Cs2Li2TeSe (P4mm)
functional: r2SCAN+rVV10
cell volume per atom: 31 Å³ per atom

ErO2H2Br (P21/m)
functional: r2SCAN+rVV10
cell volume per atom: 12 Å³ per atom

CsAu(IO3)4 (C2)
functional: r2SCAN
cell volume per atom: 18 Å³ per atom
experiment: volume = 17.16 Å³/atom (293 K, diffraction)

NiCoBaAs2 (I-4m2)
functional: r2SCAN
cell volume per atom: 20 Å³ per atom

ZnVF5 (C2/c)
functional: r2SCAN+U
cell volume per atom: 12 Å³ per atom

Ru4TaTi5 (P4/mmm)
functional: r2SCAN
cell volume per atom: 15 Å³ per atom

Sm2NBr2Cl (C2/m)
functional: r2SCAN+rVV10
cell volume per atom: 25 Å³ per atom

ScSe (P63/mmc)
functional: r2SCAN
cell volume per atom: 21 Å³ per atom
experiment: ScSe (Fm-3m): volume = 20.09 Å³/atom (diffraction)

ordered CsNaPSe3 (C2/m)
functional: r2SCAN+rVV10
cell volume per atom: 33 Å³ per atom

CeHgI6 (P-31m)
functional: r2SCAN+rVV10
cell volume per atom: 41 Å³ per atom

Al4GaCuSe8 (P-42m)
functional: r2SCAN
cell volume per atom: 24 Å³ per atom

ThFr2Se3 (C2/m)
functional: r2SCAN+rVV10
cell volume per atom: 39 Å³ per atom

Mg23La6As (Fm-3m)
functional: r2SCAN
cell volume per atom: 26 Å³ per atom

AlTlCs2H6 (Fm-3m)
functional: r2SCAN
cell volume per atom: 17 Å³ per atom

Ir9Sc2Sr (R-3m)
functional: r2SCAN
cell volume per atom: 17 Å³ per atom

BaBi2Ta2O9 (I4/mmm)
functional: r2SCAN
cell volume per atom: 14 Å³ per atom
experiment: volume = 14.09 Å³/atom (diffraction)

DyPSe4 (P-1)
functional: r2SCAN+rVV10
cell volume per atom: 27 Å³ per atom

C5H8ClN3 (C2/m)
functional: r2SCAN+rVV10
cell volume per atom: 9 Å³ per atom
experiment: volume = 9.72 Å³/atom (100 K, diffraction)

TiTaRh2 (P4/mmm)
functional: r2SCAN
cell volume per atom: 15 Å³ per atom

MgCs3Br5 (I4/mcm)
functional: r2SCAN+rVV10
cell volume per atom: 38 Å³ per atom

Y2SbTe (R-3m)
functional: r2SCAN+rVV10
cell volume per atom: 29 Å³ per atom

CuBi2BaS4 (Cmcm)
functional: r2SCAN+rVV10
cell volume per atom: 24 Å³ per atom

Sc2CuSn6 (Cmmm)
functional: r2SCAN
cell volume per atom: 23 Å³ per atom

AgYFr2Cl6 (Fm-3m)
functional: r2SCAN+rVV10
cell volume per atom: 30 Å³ per atom